Computed values

InSbNi₂O₆ (R3), (0001) plane strained biaxially by +2%, remaining dimensions unchanged by GGA-PBEsol => maximum local spin moment 1.411 Bohr magnetons, strain energy 11.27 meV/atom, mean in-plane stress (negative in compression) 7.904 GPa [expt.: InSbNi2O6 (R3): ordered moment = 1.89 μB (for Ni, at 1.7 K, by neutron diffraction, on a powder)]
MnFeV₂O₆ (R3) by PBE+U => maximum local spin moment 4.450 Bohr magnetons
Cs₂FeO₂ (Ibam) by PBE+U => maximum local spin moment 3.660 Bohr magnetons
thiospinel ZnCr₂S₄ by revPBE => maximum local spin moment 2.700 Bohr magnetons
Mn₃ZnF₈ (P4̄2m) by GGA-PBEsol => maximum local spin moment 4.466 Bohr magnetons
HfNiAs (Pnma) by GGA-PBE => maximum local spin moment 0.000 Bohr magnetons
BeZr₂Co₅C₂ (P4/mbm) by GGA-PBE => maximum local spin moment 0.000 Bohr magnetons
BaCaV₂O₆ (P6̄m2) by r²SCAN => maximum local spin moment 0.069 Bohr magnetons
Co3Fe (Pm-3m) by GGA-PBEsol => maximum local spin moment 2.484 Bohr magnetons
BaMnSb₂ (I4/mmm) by GGA-PBEsol => maximum local spin moment 3.645 Bohr magnetons [expt.: ordered moment = 3.95 μB (for Mn, at 4 K, by neutron diffraction, on a single crystal)]
Li₂FeO₃ (Cmc2₁), ε_biax = -1% in the (100) plane by PBEsol0 => maximum local spin moment 3.290 Bohr magnetons
KNaMn₄O₈ (Pmmn) by PBE+U => maximum local spin moment 3.880 Bohr magnetons
LiMnAsO₄ (Pnma) by HSE (remark: not the ground state) => maximum local spin moment 4.261 Bohr magnetons
Pb₂FeTaO₆ (P4/mmm) by GGA-PBEsol => maximum local spin moment 3.418 Bohr magnetons [expt.: Pb2FeTaO6 (alloy, R3m): ordered moment = 3.08 μB (for Fe, 10 K, neutron powder diffraction)]
ReO3-type FeF₃ (Pm3̄m), ε_biax = +0.8% in the (001) plane by r²SCAN => maximum local spin moment 4.353 Bohr magnetons, strain energy 1.254 meV/atom, mean in-plane stress (negative in compression) 2.309 GPa [expt.: unstrained FeF3 (pyrochlore, Fd-3m): ordered moment = 3.32 μB (for Fe, neutron diffraction)]
RbMgNiF₆ (Imma) by r²SCAN => maximum local spin moment 2.190 Bohr magnetons
Tl₃NiF₆ (Fm3̄m) by PBE+U => maximum local spin moment 1.770 Bohr magnetons
Cr₂GeO₄F₂ (Pnma) by HSEsol (remark: not the ground state) => maximum local spin moment 2.416 Bohr magnetons
Ca₄Mn₅P₅ (Amm2) by GGA-PBE => maximum local spin moment 3.490 Bohr magnetons
rutile MnF₂ (P4₂/mnm) by GGA-PBEsol => maximum local spin moment 4.101 Bohr magnetons [expt.: ordered moment = 5 μB (rutile, for Mn)]
MnS (I4̄m2), ε_biax = +2% in the (001) plane by PBE+U => maximum local spin moment 4.430 Bohr magnetons [expt.: unstrained MnS (α, Fm-3m): ordered moment = 5 μB (for Mn, low temperature, neutron diffraction)]
MnAg₂Sn (Fm3̄m) by GGA-PBEsol => maximum local spin moment 3.855 Bohr magnetons
spinel CdCr₂Se₄ (Fd3̄m), ε_[111] = -2%, uniaxial by WC => maximum local spin moment 3.232 Bohr magnetons
LaFeSc₂O₆ (I4̄2m) by GGA-PBE (remark: not the ground state) => maximum local spin moment 4.111 Bohr magnetons
RbMgVF₆ (Imma) by r²SCAN => maximum local spin moment 1.860 Bohr magnetons
Nb₃VO₈ (Cmmm) by r²SCAN (remark: not the ground state; doubtful: differences from other cells or methods may come from unequal k-meshes, smearings or other settings) => maximum local spin moment 1.775 Bohr magnetons
Na₆TiMn₂F₁₈ (P3̄m1) by r²SCAN => maximum local spin moment 2.820 Bohr magnetons
Be4MoCr (P-3m1) by GGA-PBE => maximum local spin moment 1.330 Bohr magnetons
NaVP₂S₇ (C2) by GGA-PBE => maximum local spin moment 1.779 Bohr magnetons
crednerite CuMnO₂, ε_[010] = +0.75%, uniaxial by GGA-PBE => maximum local spin moment 3.651 Bohr magnetons [expt.: unstrained CuMnO2 (C2/m): ordered moment = 3.03 μB (for Mn, 4 K, neutron powder diffraction)]
Cu2CrGeO5 (P4/nmm) by r²SCAN => maximum local spin moment 2.810 Bohr magnetons
Cs2Co3HfF12 (R-3m) by PBE+U => maximum local spin moment 2.790 Bohr magnetons